Calculated properties

With DFT-PBEsol, we obtain for Ag2S in Cmcm a volume of 19.3 Å^3/atom. In experiments on Ag2S (P21/c), the volume is 18.93 Å³/atom (diffraction).
With hybrid DFT (HSE06), we obtain for CdS6Zn5 in P3m1 a calculated VBM–CBM gap of 3.02 eV.
Calculations on O3Pb4S in Pm with rVV10 yield a ΔHf of -0.95 eV/atom.
With PBE+D3, we obtain for the (010) facet of Hg6SeTe5 in Cm (6.8 Å film) an E_vac − E_CBM of 4.07 eV.